orthorhombic Pd-Ni compound Pd5Ni4 (Immm), -1% uniaxial strain along [100]
functional: r²SCAN
average volume per atom: 13.3 Å³ per atom

HfPt6Ag (Cmmm), P4/mmm order
functional: r²SCAN
average volume per atom: 15.9 Å³ per atom

orthorhombic In4AlN2Sb3 (Imm2)
functional: PBEsol
average volume per atom: 24.2 Å³ per atom

orthorhombic Sc4SbTe3 (Fmmm)
functional: PBEsol
average volume per atom: 24.5 Å³ per atom

LaFCl2 (R3m), at 4 GPa
functional: HSE06+D3
average volume per atom: 21.4 Å³ per atom

orthorhombic Hg8SeTe7 (Pmm2)
functional: r²SCAN
average volume per atom: 34.8 Å³ per atom

trigonal Pt-Ir-Cu-Al compound PtIrCu2Al6 (P3m1)
functional: r²SCAN
average volume per atom: 15.3 Å³ per atom

tetragonal lanthanum lutetium vanadium oxide LaLuV2O8 (I-4m2), -2.4% biaxial strain in the (100) plane
functional: MACE-MPA-0 (machine-learned potential)
average volume per atom: 13.9 Å³ per atom

triclinic MgAg2SiTeSe3 (P1)
functional: PET-OMAD-S (machine-learned potential)
average volume per atom: 25.8 Å³ per atom

tetragonal Hf-Pd-Ag-Al compound HfPdAgAl (P-42m)
functional: MACE-MPA-0 (machine-learned potential)
average volume per atom: 17.3 Å³ per atom

rhombohedral Ti-Mo-Cu compound Ti3MoCu3 (R3m)
functional: MACE-MPA-0 (machine-learned potential)
average volume per atom: 14.8 Å³ per atom

cubic Mo-Cr-Mg compound MoCr4Mg (F-43m)
functional: PET-OMat-S (machine-learned potential)
average volume per atom: 13.4 Å³ per atom

TiNbRh6Ga4 (Cmmm)
functional: PET-MAD-S 1.6 (machine-learned potential)
average volume per atom: 14.1 Å³ per atom

hexagonal Ca-Au-Ag-Tl compound Ca3Au2AgTl3 (P-62m), +1.5% biaxial strain in the (0001) plane
functional: r²SCAN
average volume per atom: 25.0 Å³ per atom

tetragonal strontium peroxide (I4/mmm), at 6 GPa
functional: r²SCAN
average volume per atom: 13.2 Å³ per atom
observed: SrO2 (I4/mmm) at ambient pressure: volume 13.76 Å³/atom (diffraction)

monoclinic C6H11Cl3O2 (P21/c), at 1 GPa
functional: HSE06+D3
average volume per atom: 9.5 Å³ per atom
observed: C6H11Cl3O2 (P21/c) at ambient pressure: volume 10.42 Å³/atom (223 K, diffraction)

orthorhombic barium copper oxide BaCu2O3 (Cmmm)
functional: r²SCAN
average volume per atom: 14.9 Å³ per atom

orthorhombic PbCd3Se3Te (Pmm2)
functional: HSE06
average volume per atom: 33.2 Å³ per atom

tetragonal magnesium telluride (P42/mnm)
functional: HSE06
average volume per atom: 35.2 Å³ per atom
observed: MgTe (P63mc): volume 33.00 Å³/atom (diffraction)

tetragonal barium silver gallium selenide BaAg2GaSe4 (I-42m)
functional: r²SCAN
average volume per atom: 26.1 Å³ per atom

orthorhombic hafnium cobalt germanide Hf3Co4Ge4 (Immm)
functional: PBEsol
average volume per atom: 14.3 Å³ per atom

tetragonal CrGeAl2 (I4/mmm), at 20 GPa
functional: WC
average volume per atom: 12.6 Å³ per atom

Mg2CdY3Cu3 (Amm2), -2.25% biaxial strain in the (001) plane
functional: r²SCAN
average volume per atom: 20.6 Å³ per atom

monoclinic indium aluminum phosphide In2AlP3 (C2/m)
functional: PBEsol
average volume per atom: 19.1 Å³ per atom